Computed values

As measured, GeO2 (P42/mnm) at ambient pressure has a static permittivity of 14.5 (single crystal, in the basal plane, infrared reflectance). Calculations on argutite (GeO2) (at 3 GPa) with PBEsol yield an ε(0) of 13.4. Calculations on ordered Mg2Sn0.5Si0.5O4 (F-43m, #216) with PBEsol yield an ε(0) of 9.5. Experiment gives unstrained TiO2 (rutile, P42/mnm) a static permittivity of 114 (pigment). With PBEsol, we obtain for rutile TiO2 (-0.5% biaxial strain in the (001) plane) (remark: doubtful: two programs disagree under PBEsol) an ε(0) of 459.4. Calculations on CaZn2P2 (P-3m1, #164) (+1.5% biaxial strain in the (11-20) plane, other dimensions held) with PBEsol (remark: doubtful) yield an ε(0) of 20.3. Calculations on Na3AgS2 (Ibam) (+1% biaxial strain in the (001) plane, other dimensions held) with PBEsol yield an ε(0) of 7.2. Calculations on InAl2P3 (P3m1) with PBE yield an ε(0) of 11.5. With PBE, we obtain for Mg3Zn3TeS2Se3 (P31m) an ε(0) of 9.2. As measured, unstrained SrHfO3 (Pnma) has a static permittivity of 31 (ceramic, at 1 MHz). Calculations on tetragonal SrHfO3 (I4/mcm) (+0.75% uniaxial strain along [100]) with PBE yield an ε(0) of 41.4. With PBEsol, we obtain for InAlP2 (Pmn21) an ε(0) of 12.0. With PBEsol, we obtain for Rb2PtH6 (Fm-3m, #225) an ε(0) of 5.6. With PBEsol, we obtain for InGaAlP3 (P3m1, #156) (+2% biaxial strain in the (0001) plane) (remark: doubtful) an ε(0) of 13.0. Experimentally, unstrained AlN (wurtzite, P63mc) has a static permittivity of 8.5 (approximate). Calculations on wurtzite AlN (P6_3mc, #186) (-2.4% biaxial strain in the (10-10) plane) with PBEsol yield an ε(0) of 8.5. Calculations on ordered In0.5Al0.5P0.5As0.5 (Pmm2, #25) (-1.5% biaxial strain in the (001) plane) with PBEsol (remark: doubtful) yield an ε(0) of 13.0. Calculations on hexagonal Li3Sb (P63/mmc) with PBEsol yield an ε(0) of 12.3. Calculations on AlGa2N3 (Cmc21) (+1.2% uniaxial strain along [010]) with PBEsol yield an ε(0) of 9.8. In the lab, Ge3N4 (phase not stated) shows a static permittivity of 6.5 (film). Calculations on Ge3N4 (P31c, #159) with PBEsol yield an ε(0) of 10.0. With PBE, we obtain for CsBa2AsBr2 (P-6m2) (+1.5% biaxial strain in the (0001) plane, other dimensions held) (remark: doubtful) an ε(0) of 13.8. Calculations on LiC (Immm, #71) (+2.4% biaxial strain in the (001) plane, other dimensions held) with PBEsol yield an ε(0) of 6.6. In experiments on Si3N4 (P63/m), the static permittivity is 7.9 (β, ceramic, 298 K). With PBE, we obtain for beta-Si3N4 an ε(0) of 8.2. With revPBE+D3(BJ)-ATM, we obtain for ScInN2 (P3m1) (-1% biaxial strain in the (0001) plane) an ε(0) of 12.6. With PBEsol, we obtain for half-Heusler TiPtGe (F-43m) an ε(0) of 23.9. With PBEsol, we obtain for BaMgFeH6 (F-43m) an ε(0) of 79.2. When SnS2 (P-3m1) is measured, the static permittivity is 6.2 (along c, infrared reflectivity). Calculations on SnS2 (I-42d, #122) with LDA yield an ε(0) of 12.4. Experiment gives unstrained GaN (zincblende, F-43m) a static permittivity of 9.3. With r2SCAN, we obtain for zinc-blende GaN (F-43m) (+2% biaxial strain in the (001) plane) an ε(0) of 10.3.